Task: estimate the r²SCAN result for stannite CCdTS [I4̄2m, #121].
Answer: bulk modulus divided by modulus of rigidity 2.81, longitudinal wave speed cL 4.72 km s⁻¹, transverse sound velocity 2.32 km s⁻¹, Debye sound velocity vD 2.60 km s⁻¹, Debye temperature 280 K and minimum phonon thermal conductivity 0.68 W/(m K)

Task: estimate the r²SCAN result for D019 Co₃Mo (remark: metallic, and in good metals electrons carry most of the heat).
Answer: bulk modulus divided by modulus of rigidity 1.91, longitudinal wave speed cL 6.31 km s⁻¹, transverse sound velocity 3.51 km s⁻¹, Debye sound velocity vD 3.90 km s⁻¹, Debye temperature 515 K and minimum phonon thermal conductivity 1.5 W/(m K)

Task: estimate the r²SCAN result for ZnFe₂C [R3m, #160] (remark: metallic, and in good metals electrons carry most of the heat).
Answer: bulk modulus divided by modulus of rigidity 1.74, longitudinal wave speed cL 6.35 km s⁻¹, transverse sound velocity 3.62 km s⁻¹, Debye sound velocity vD 4.03 km s⁻¹, Debye temperature 548 K and minimum phonon thermal conductivity 1.6 W/(m K)

Task: estimate the r²SCAN+rVV10 result for rock-salt lead(II) telluride.
Answer: bulk modulus divided by modulus of rigidity 1.62, longitudinal wave speed cL 3.16 km s⁻¹, transverse sound velocity 1.84 km s⁻¹, Debye sound velocity vD 2.04 km s⁻¹, Debye temperature 187 K and minimum phonon thermal conductivity 0.36 W/(m K)
In the lab, it shows a longitudinal speed of sound of 2900 m/s, or 2.9 km/s (NaCl type), a transverse speed of sound of 1600 m/s (NaCl type), a mean speed of sound of 1.87 km/s (polycrystal, pulse-echo ultrasound) and a Debye temperature of 130 K (calorimetric, average over 20-260 K).

Q: What does r²SCAN give for HgB4O7 [Pmn21]?
A: The bulk modulus divided by modulus of rigidity is 1.61, the longitudinal wave speed cL is 6.60 km s⁻¹, the transverse sound velocity is 3.85 km s⁻¹, the Debye sound velocity vD is 4.27 km s⁻¹, the Debye temperature is 630 K and the minimum phonon thermal conductivity is 2.0 W/(m K).

Task: estimate the r²SCAN+U result for CoMgAg₂F₆ [P2₁/c, #14].
Answer: bulk modulus divided by modulus of rigidity 3.39, longitudinal wave speed cL 4.90 km s⁻¹, transverse sound velocity 2.26 km s⁻¹, Debye sound velocity vD 2.54 km s⁻¹, Debye temperature 328 K and minimum phonon thermal conductivity 0.99 W/(m K)

Q: What does r²SCAN give for Cd2OS [Cmc21]?
A: The bulk modulus divided by modulus of rigidity is 5.03, the longitudinal wave speed cL is 4.12 km s⁻¹, the transverse sound velocity is 1.63 km s⁻¹, the Debye sound velocity vD is 1.85 km s⁻¹, the Debye temperature is 206 K and the minimum phonon thermal conductivity is 0.58 W/(m K).

Q: What does r²SCAN+rVV10 give for SnHgCu₂Se₄ [Pmn2₁, #31]?
A: The bulk modulus divided by modulus of rigidity is 3.00, the longitudinal wave speed cL is 3.73 km s⁻¹, the transverse sound velocity is 1.79 km s⁻¹, the Debye sound velocity vD is 2.01 km s⁻¹, the Debye temperature is 207 K and the minimum phonon thermal conductivity is 0.48 W/(m K).

Task: estimate the r²SCAN+rVV10 result for half-Heusler lanthanum platinum bismuthide.
Answer: bulk modulus divided by modulus of rigidity 2.42, longitudinal wave speed cL 3.55 km s⁻¹, transverse sound velocity 1.83 km s⁻¹, Debye sound velocity vD 2.05 km s⁻¹, Debye temperature 203 K and minimum phonon thermal conductivity 0.44 W/(m K)

Task: estimate the r²SCAN result for Au₃Ag₈Pd [P2/m, #10] (remark: metallic, and in good metals electrons carry most of the heat).
Answer: bulk modulus divided by modulus of rigidity 3.78, longitudinal wave speed cL 3.60 km s⁻¹, transverse sound velocity 1.59 km s⁻¹, Debye sound velocity vD 1.80 km s⁻¹, Debye temperature 208 K and minimum phonon thermal conductivity 0.57 W/(m K)

Task: estimate the r²SCAN+rVV10 result for C₂H₈I₂N₄S₂ [C2/c, #15].
Answer: bulk modulus divided by modulus of rigidity 1.98, longitudinal wave speed cL 3.04 km s⁻¹, transverse sound velocity 1.67 km s⁻¹, Debye sound velocity vD 1.86 km s⁻¹, Debye temperature 231 K and minimum phonon thermal conductivity 0.61 W/(m K)

Task: estimate the r²SCAN result for Al₂AgMn [P4/mmm, #123] (remark: metallic, and in good metals electrons carry most of the heat).
Answer: bulk modulus divided by modulus of rigidity 1.75, longitudinal wave speed cL 5.59 km s⁻¹, transverse sound velocity 3.19 km s⁻¹, Debye sound velocity vD 3.54 km s⁻¹, Debye temperature 428 K and minimum phonon thermal conductivity 1.1 W/(m K)

Task: estimate the r²SCAN result for lithium orthoniobate [I4/mmm, #139].
Answer: bulk modulus divided by modulus of rigidity 1.15, longitudinal wave speed cL 7.85 km s⁻¹, transverse sound velocity 4.99 km s⁻¹, Debye sound velocity vD 5.48 km s⁻¹, Debye temperature 787 K and minimum phonon thermal conductivity 2.3 W/(m K)

Q: What does r²SCAN give for Sn₆CuCa₂ [Amm2, #38] (remark: metallic, and in good metals electrons carry most of the heat)?
A: The bulk modulus divided by modulus of rigidity is 1.64, the longitudinal wave speed cL is 3.81 km s⁻¹, the transverse sound velocity is 2.21 km s⁻¹, the Debye sound velocity vD is 2.45 km s⁻¹, the Debye temperature is 245 K and the minimum phonon thermal conductivity is 0.52 W/(m K).

Task: estimate the r²SCAN result for In₅Ir₂La₄ [P2/m, #10] (remark: metallic, and in good metals electrons carry most of the heat).
Answer: bulk modulus divided by modulus of rigidity 2.40, longitudinal wave speed cL 3.39 km s⁻¹, transverse sound velocity 1.75 km s⁻¹, Debye sound velocity vD 1.96 km s⁻¹, Debye temperature 194 K and minimum phonon thermal conductivity 0.42 W/(m K)

Q: What does r²SCAN give for Pt8In2Bi [P4/mmm] (remark: metallic, and in good metals electrons carry most of the heat)?
A: The bulk modulus divided by modulus of rigidity is 3.22, the longitudinal wave speed cL is 3.91 km s⁻¹, the transverse sound velocity is 1.83 km s⁻¹, the Debye sound velocity vD is 2.06 km s⁻¹, the Debye temperature is 237 K and the minimum phonon thermal conductivity is 0.63 W/(m K).

Task: estimate the r²SCAN result for quaternary Heusler AlCoFeV (remark: metallic, and in good metals electrons carry most of the heat).
Answer: bulk modulus divided by modulus of rigidity 1.46, longitudinal wave speed cL 7.15 km s⁻¹, transverse sound velocity 4.28 km s⁻¹, Debye sound velocity vD 4.74 km s⁻¹, Debye temperature 620 K and minimum phonon thermal conductivity 1.7 W/(m K)

Task: estimate the r²SCAN result for Pt₉Zr₂Mg [P4/mmm, #123] (remark: metallic, and in good metals electrons carry most of the heat).
Answer: bulk modulus divided by modulus of rigidity 2.31, longitudinal wave speed cL 4.58 km s⁻¹, transverse sound velocity 2.40 km s⁻¹, Debye sound velocity vD 2.68 km s⁻¹, Debye temperature 318 K and minimum phonon thermal conductivity 0.83 W/(m K)

Q: What does r²SCAN+U give for Mn3O2(BO3) [Pbam]?
A: The bulk modulus divided by modulus of rigidity is 3.07, the longitudinal wave speed cL is 7.14 km s⁻¹, the transverse sound velocity is 3.40 km s⁻¹, the Debye sound velocity vD is 3.83 km s⁻¹, the Debye temperature is 523 K and the minimum phonon thermal conductivity is 1.6 W/(m K).

Q: What does r²SCAN give for CrAg₃S₄ [I4̄2m, #121] (remark: metallic, and in good metals electrons carry most of the heat)?
A: The bulk modulus divided by modulus of rigidity is 6.29, the longitudinal wave speed cL is 3.97 km s⁻¹, the transverse sound velocity is 1.44 km s⁻¹, the Debye sound velocity vD is 1.63 km s⁻¹, the Debye temperature is 174 K and the minimum phonon thermal conductivity is 0.49 W/(m K).

Q: What does r²SCAN+U give for mangangordonite (MnAl₂(PO₄)₂(OH)₂·8H₂O)?
A: The bulk modulus divided by modulus of rigidity is 1.77, the longitudinal wave speed cL is 6.65 km s⁻¹, the transverse sound velocity is 3.78 km s⁻¹, the Debye sound velocity vD is 4.20 km s⁻¹, the Debye temperature is 620 K and the minimum phonon thermal conductivity is 1.9 W/(m K).

Task: estimate the r²SCAN result for Co₂NbY₂ [Immm, #71] (remark: metallic, and in good metals electrons carry most of the heat).
Answer: bulk modulus divided by modulus of rigidity 2.83, longitudinal wave speed cL 4.53 km s⁻¹, transverse sound velocity 2.22 km s⁻¹, Debye sound velocity vD 2.49 km s⁻¹, Debye temperature 276 K and minimum phonon thermal conductivity 0.69 W/(m K)

Task: estimate the r²SCAN+rVV10 result for Cr₃GaTe₆ [P3m1, #156] (remark: metallic, and in good metals electrons carry most of the heat).
Answer: bulk modulus divided by modulus of rigidity 2.38, longitudinal wave speed cL 3.45 km s⁻¹, transverse sound velocity 1.79 km s⁻¹, Debye sound velocity vD 2.01 km s⁻¹, Debye temperature 199 K and minimum phonon thermal conductivity 0.43 W/(m K)

Task: estimate the r²SCAN result for Au₂PdIrBa₆ [R3, #146] (remark: metallic, and in good metals electrons carry most of the heat).
Answer: bulk modulus divided by modulus of rigidity 2.66, longitudinal wave speed cL 2.43 km s⁻¹, transverse sound velocity 1.22 km s⁻¹, Debye sound velocity vD 1.36 km s⁻¹, Debye temperature 118 K and minimum phonon thermal conductivity 0.23 W/(m K)

Task: estimate the r²SCAN result for In₅Sr₅Si [P6̄m2, #187] (remark: metallic, and in good metals electrons carry most of the heat).
Answer: bulk modulus divided by modulus of rigidity 2.47, longitudinal wave speed cL 3.30 km s⁻¹, transverse sound velocity 1.69 km s⁻¹, Debye sound velocity vD 1.90 km s⁻¹, Debye temperature 178 K and minimum phonon thermal conductivity 0.37 W/(m K)

Task: estimate the r²SCAN result for FeNb₆As₂ [P6̄2m, #189] (remark: metallic, and in good metals electrons carry most of the heat).
Answer: bulk modulus divided by modulus of rigidity 2.26, longitudinal wave speed cL 5.95 km s⁻¹, transverse sound velocity 3.14 km s⁻¹, Debye sound velocity vD 3.51 km s⁻¹, Debye temperature 410 K and minimum phonon thermal conductivity 1.0 W/(m K)

Q: What does r²SCAN give for Cu₂LuSi₂ [I4/mmm, #139] (remark: metallic, and in good metals electrons carry most of the heat)?
A: The bulk modulus divided by modulus of rigidity is 1.63, the longitudinal wave speed cL is 5.44 km s⁻¹, the transverse sound velocity is 3.16 km s⁻¹, the Debye sound velocity vD is 3.51 km s⁻¹, the Debye temperature is 423 K and the minimum phonon thermal conductivity is 1.1 W/(m K).
Experiment gives it a Debye temperature of 376 K (calorimetric, low-temperature limit, low-temperature specific heat).

Q: What does r²SCAN give for Heusler TiRu₂Si?
A: The bulk modulus divided by modulus of rigidity is 1.79, the longitudinal wave speed cL is 7.30 km s⁻¹, the transverse sound velocity is 4.13 km s⁻¹, the Debye sound velocity vD is 4.60 km s⁻¹, the Debye temperature is 579 K and the minimum phonon thermal conductivity is 1.5 W/(m K).

Q: What does r²SCAN give for In₆YCa [P4/mmm, #123] (remark: metallic, and in good metals electrons carry most of the heat)?
A: The bulk modulus divided by modulus of rigidity is 1.92, the longitudinal wave speed cL is 3.56 km s⁻¹, the transverse sound velocity is 1.98 km s⁻¹, the Debye sound velocity vD is 2.20 km s⁻¹, the Debye temperature is 224 K and the minimum phonon thermal conductivity is 0.49 W/(m K).

Task: estimate the r²SCAN result for Pt₂Mg₅Y [Immm, #71] (remark: metallic, and in good metals electrons carry most of the heat).
Answer: bulk modulus divided by modulus of rigidity 2.46, longitudinal wave speed cL 4.27 km s⁻¹, transverse sound velocity 2.19 km s⁻¹, Debye sound velocity vD 2.45 km s⁻¹, Debye temperature 266 K and minimum phonon thermal conductivity 0.64 W/(m K)

Q: What does r²SCAN+rVV10 give for C₁₆H₁₇NO₄SZn [P2₁, #4]?
A: The bulk modulus divided by modulus of rigidity is 2.24, the longitudinal wave speed cL is 3.42 km s⁻¹, the transverse sound velocity is 1.81 km s⁻¹, the Debye sound velocity vD is 2.02 km s⁻¹, the Debye temperature is 281 K and the minimum phonon thermal conductivity is 0.85 W/(m K).

Task: estimate the r²SCAN result for Sc5Zr4N10 [C2/m] (remark: metallic, and in good metals electrons carry most of the heat).
Answer: bulk modulus divided by modulus of rigidity 1.43, longitudinal wave speed cL 8.91 km s⁻¹, transverse sound velocity 5.36 km s⁻¹, Debye sound velocity vD 5.93 km s⁻¹, Debye temperature 768 K and minimum phonon thermal conductivity 2.1 W/(m K)